Compound & Symmetry & Theory & Remark & Result & experimental value \\
\hline
barium tin germanide BaSnGe & P3m1 & HSE06 hybrid DFT & - & computed direct band gap 0.14 eV & - \\
Sn2GeI6 & Fddd & HSE06 hybrid DFT & - & computed direct band gap 2.51 eV & - \\
GeI2 (germanium(II) iodide) & Fddd & HSE06 hybrid DFT & - & computed direct band gap 2.59 eV & GeI2 (P-3m1): band gap = 2.59 eV (optical measurement) \\
calcium beryllium arsenide CaBe2As2 & Pnma & HSE06 hybrid DFT & - & computed direct band gap 1.06 eV; computed Eg (with SOC) 1.00 eV & - \\
BeB10C4 & C2 & HSE06 hybrid DFT & - & computed direct band gap 2.31 eV & - \\
KAl7Si2F30 & P-3 & HSE06 hybrid DFT & - & computed direct band gap 9.49 eV & - \\
LaYI2Cl4 & R32 & HSE06 hybrid DFT & - & computed direct band gap 4.70 eV; density 2.83 g/cm³; E_compound − E_competing phases 35 meV per atom & - \\
MgCN2 & R-3m & HSE06 hybrid DFT & - & computed direct band gap 5.87 eV; density 2.45 g/cm³; E_compound − E_competing phases -267 meV per atom & - \\
GaS (gallium monosulfide) & C2/c & r2SCAN+rVV10 & - & computed direct band gap 1.60 eV & GaS (hexagonal, P63/mmc): smallest direct gap = 3.05 eV \\
chalcopyrite BeSiAs2 & I-42d & HSE06 hybrid DFT & - & computed direct band gap 1.66 eV; computed Eg (with SOC) 1.55 eV & - \\
RaTe3O9 & P21/m & HSE06 hybrid DFT & - & computed direct band gap 3.49 eV; computed Eg (with SOC) 3.22 eV; density 6.08 g/cm³; E_compound − E_competing phases 10 meV per atom & - \\
SrNdGaO4 & Aem2 & HSEsol & 4f levels left out & computed direct band gap 5.11 eV; computed Eg (with SOC) 5.10 eV & - \\
KAc2O2N & P-3m1 & PBE0 & - & computed direct band gap 3.51 eV; density 7.31 g/cm³; E_compound − E_competing phases 38 meV per atom & - \\
CsRbC2O4 & Pnma & HSE06 hybrid DFT & - & computed direct band gap 4.81 eV; computed Eg (with SOC) 4.78 eV & - \\
IrF3 (iridium(III) fluoride) & Pm-3m & HSE06 hybrid DFT & - & computed direct band gap 2.46 eV; density 6.48 g/cm³; E_compound − E_competing phases 170 meV per atom & - \\
Y3W2SbO12 & Pc & HSE06 hybrid DFT & - & computed direct band gap 3.00 eV & - \\
KLiCuPO4 & C2 & HSE06 hybrid DFT & - & computed direct band gap 4.00 eV; density 3.52 g/cm³; E_compound − E_competing phases 87 meV per atom & - \\
silver zinc titanium sulfide Ag2ZnTiS4 & I-4 & HSE06 hybrid DFT & - & computed direct band gap 2.56 eV; computed Eg (with SOC) 2.10 eV; density 4.29 g/cm³; E_compound − E_competing phases 32 meV per atom & - \\
CaMgInSiSb & P3m1 & r2SCANh & - & computed direct band gap 0.63 eV; density 4.18 g/cm³; E_compound − E_competing phases 95 meV per atom & - \\
Ba2O(O2) & Pbcn & HSE06 hybrid DFT & - & computed direct band gap 4.03 eV & - \\
MgMnTeO6 & P312 & r2SCAN+U & - & computed direct band gap 2.84 eV & - \\
Sc2WN4 & Fd-3m & HSE06 hybrid DFT & - & computed direct band gap 2.00 eV; computed Eg (with SOC) 1.92 eV & - \\
NiAlO(AsO4) & P-1 & r2SCAN+U & - & computed direct band gap 2.80 eV; computed Eg (with SOC) 2.74 eV & - \\
rubidium molybdenum oxide Rb3MoO5 & I4/mcm & r2SCAN+U & - & computed direct band gap 1.78 eV & - \\